Simulation summary

## tetragonal Ga1 Ge3 Hf4 Te4 (space group P-42m, tetragonal), (001) surface plane
r²SCAN results
surface formation energy: 0.07 J/m^2

## rhombohedral B1 O3 W1 (space group R-3c, rhombohedral)
r2SCAN+U results
bulk modulus B_0: 197 GPa

## 2H-CuFeO2 (space group P63/mmc)
r2SCAN+U results
V/N: 11.4 A^3/atom
expt.: volume = 11.42 Å³/atom (diffraction)

## orthorhombic Al1 C4 Li1 N8 Sr2 (space group Pbcn, orthorhombic)
r2SCANh results
magnetization M: 0.00 μB/atom

## orthorhombic Ca1 Cl4 I2 (space group Imma, orthorhombic)
HSEsol results
static ε_r: 10.7

## tetragonal Ca1 Hg1 Mg4 Si1 (space group P4/mmm, tetragonal)
r²SCAN results
V/N: 22.2 A^3/atom

## tetragonal Cr1 Nb2 O6 (space group P42/mnm, tetragonal)
an independent-particle absorption spectrum (r2SCAN, shifted to HSE06's gap) results
zero-frequency birefringence at the independent-particle level: 0.427
polarization anisotropy of the absorption onset: 0.09 eV
zero-frequency IPA refractive index n(0): 2.74
ion-clamped dielectric constant within the independent-particle approximation (IPA): 7.52
photovoltaic efficiency limit for an absorber thickness of 50 nm: 9.7 %
theoretical absorption onset relative to the band gap: 0.35 eV

## cubic Ba3 Bi4 O12 (space group Im-3m, cubic)
r2SCAN+rVV10 results
difference in %R between polarizations (λ = 633 nm): 0 points
imaginary part of the interband dielectric function averaged over 800–2500 nm: 4.1
volume-normalized absorption cross-section of a small spherical particle in water, averaged over λ = 700–1350 nm: 33.5 μm² per μm³
volume-normalized absorption cross-section of a small spherical particle in water, averaged over λ = 400–700 nm: 9.2 μm² per μm³

## orthorhombic Ag1 Cu3 O2 (space group Cmce, orthorhombic), temperature: 600, bands: hse06, carriers: holes, doping: 19
strained cells' stresses (r2SCAN+U) results
longitudinal (P-wave) modulus fed into AMSET: 100 GPa

## tetragonal iron palladium (FePd) (space group P4/nmm, tetragonal)
r²SCAN results
V/N: 13.7 A^3/atom

## triclinic Cu3 Mo1 O6 (space group P1, triclinic)
r2SCAN+U results
magnetization M: 0.00 μB/atom

## tetragonal Li1 N4 Zr3 (space group I4/mmm, tetragonal)
r²SCAN results
theoretical bandgap energy: 0.00 eV